DFT (PBEsol) gives Co2Pt4AuCu [P4mm, no. 99] a magnetization M of 0.62 μ_B/atom.

r2SCAN meta-GGA predicts that La3Si2C2 [I4/mmm, no. 139] has a density of electronic states g(E) within roughly 0.2 eV on either side of the Fermi level of 0.653 states/eV per atom, a Hill-averaged shear modulus GH of 31.73 GPa, a Hill Young's modulus EH of 83.64 GPa, an elastic constant C11 of 127.6 GPa, an elastic constant C12 of 73.62 GPa and an elastic constant C13 of 37.21 GPa.

In the lab, C18H18Br2N2O2 (P-1) shows a = 4.946, b = 8.66, c = 10.729 Å (single crystal, 296 K, single-crystal X-ray diffraction, on the paper's own axes). r²SCAN+D3(BJ) predicts that C18H18Br2N2O2 [P-1, no. 2] has a lattice parameter a of 4.996 Å, a length of lattice vector b of 8.266 Å, a cell length c of 10.46 Å, a mass density of 1.793 g/cc, a ⟨dNN⟩ of 1.161 Å and a shortest Br–neighbor distance in the first coordination shell of 1.904 Å.

LDA (VWN) predicts that Hg7Cu [I4/mmm, no. 139] has a density of electronic states g(E) within roughly 0.2 eV on either side of the Fermi level of 0.336 states/eV per atom.

When unstrained Sr2FeTaO6 (P21/c) is measured, the volume is 12.57 Å³/atom (diffraction). r2SCAN meta-GGA predicts that Sr2FeTaO6 [P4/mmm, no. 123] (biaxial ε∥ = +2%, (001) plane) has a volume per atom of 13.0 Å^3/atom.

MACE-MPA-0 (machine-learned potential) gives TiTaFeNi [F-43m] a min. optical phonon freq. at Γ (imag. as negative) of 115.7 cm^-1.

HSE06 hybrid DFT predicts that SrCaCuO2F2 [Cmcm, no. 63] (in the unit cell of SrPbCuO2F2) has a density of electronic states g(E) within roughly 0.4 eV on either side of the Fermi level of 0.087 states/eV per atom.

TASK predicts that C10H4Br2N4S4 [P2_1/c, no. 14] (under 3 GPa pressure) has an effective mass of electrons of 1.64 mₑ.

DFT (PBEsol) predicts that Ti2Nb3Ru5 [P4/mmm, no. 123] (under 5 GPa pressure) has a density of electronic states g(E) within roughly 0.2 eV on either side of the Fermi level of 0.893 states/eV per atom.

When V (Im-3m) is measured, the band gap is 0 eV (a metal, no gap). r2SCAN meta-GGA gives V [Im-3m, no. 229] a computed E_gap of 0.00 eV.

r2SCAN meta-GGA gives CoNi5Te8 [F-43m] a density of electronic states g(E) within roughly 0.4 eV on either side of the Fermi level of 0.600 states/eV per atom.

PET-OMat-S (machine-learned potential) gives Sc3CoAl3Ge2 [P-62m] an incompressibility of 100 GPa.

r2SCAN meta-GGA gives Ba3Co2O6 [I4/mmm, no. 139] a magnetization M of 0.00 μ_B/atom.

MACE-MPA-0 (machine-learned potential) gives PtCu5In4 [P3m1, no. 156] (remark: without LO-TO splitting) a top zone-centre optical mode of 229 cm^-1.

DFT (PBEsol) gives Pd3Au2Ga2 [C2/m, no. 12] (-1% uniaxial strain parallel to [001]) (remark: doubtful: the cells may differ in a second way, such as a distortion that only some of them made, so their differences needn't come from the stated change) a volume per atom of 15.7 Å^3/atom.

PET-OMat-S (machine-learned potential) gives Ta2Mo5 [R-3m, no. 166] an E_form of -0.14 eV atom⁻¹.

PBEsol+D3(BJ) predicts that SrAuZn2Ga [I4mm, no. 107] has an E_form of -0.43 eV atom⁻¹.

DFT (PBEsol) predicts that Al6N3P2As [Pmm2] (at 4 GPa) has a volume per atom of 12.1 Å^3/atom.

r²SCAN+rVV10 gives NbMoSeTe3 [P-6m2, no. 187] (-2.25% uniaxial strain parallel to [1-100]) a lattice parameter a of 3.506 Å, a cell length c of 27.65 Å, a mass density of 7.237 g/cc, a ⟨dNN⟩ of 2.697 Å, a shortest Nb–neighbor distance in the first coordination shell of 2.605 Å and a longest Nb bond length in the first coordination shell of 2.783 Å.

HSE06 hybrid DFT predicts that U2BiN2 [I4/mmm] (+1.6% biaxial strain in the (001) plane) has a density of electronic states g(E) within roughly 0.2 eV on either side of the Fermi level of 0.480 states/eV per atom, a spin polarization ratio near the Fermi energy of 57.89 % and a maximum atom-resolved spin moment of 1.407 Bohr magnetons.

rev-vdW-DF2 gives WSSe [R3m] a total energy with respect to the P3m1 configuration with 13% unlike-atom pairs of -4.432 meV per atom.

PET-OMat-S (machine-learned potential) predicts that Mg3PN3 [P63/mmc] has an elastic constant C44 of 81.63 GPa, a ν_VRH of 0.241, a polycrystalline longitudinal elastic wave velocity vl of 7.991 km s⁻¹, a S-wave velocity of the polycrystalline material of 4.669 km s⁻¹ and an elastic Debye temperature θD of 647.7 K.

DFT-LDA predicts that EuNi2Sb2 [I4/mmm] has a density of electronic states g(E) within roughly 0.2 eV on either side of the Fermi level of 0.930 states/eV per atom, a spin polarization ratio near the Fermi energy of 47.72 % and a maximum atom-resolved spin moment of 6.667 Bohr magnetons.

r²SCAN+rVV10 predicts that Kr [Im-3m, no. 229] (under 2 GPa pressure) has a volume per atom of 35.4 Å^3/atom.

rVV10 gives Sc2SeTe2 [R-3m, no. 166] a computed E_gap of 0.21 eV.

MS1 gives Nb2Ir3Ru3 [P-3m1, no. 164] a volume per atom of 14.5 Å^3/atom.

DFT (PBEsol) predicts that W2RuCo [P4/mmm, no. 123] has a min. optical phonon freq. at Γ (imag. as negative) of 96.87 cm^-1.

MACE-MPA-0 (machine-learned potential) gives AuAg4CuSn4 [Pm, no. 6] (biaxial ε∥ = -2%, (001) plane) an E_strain of 2.282 meV per atom and a mean biaxial stress (tension positive) of -0.716 GPa.

HSE06 hybrid DFT predicts that Ca2Ag2Bi2Se3S3 [Pm, no. 6] (in the unit cell of Sr2Ag2Bi2Se3S3) has a computed minimum direct energy gap of 1.666 eV.

PET-OMat-S (machine-learned potential) predicts that SnCd4S3Se2 [C2/m] has an E_form of -0.48 eV atom⁻¹.

SOGGA11 predicts that Pb4CdS5 [R-3m] (remark: doubtful: it includes the strain energy of another functional's geometry) has an E_form of -0.45 eV atom⁻¹.

Experiment gives unstrained Co0.25Pt0.75 (Pm-3m) a saturation moment per atom of 0.7 μB. HSE06 hybrid DFT predicts that CoPt3 [Pm-3m] (+1% uniaxial strain along [001]) has a magnetization M of 0.79 μ_B/atom.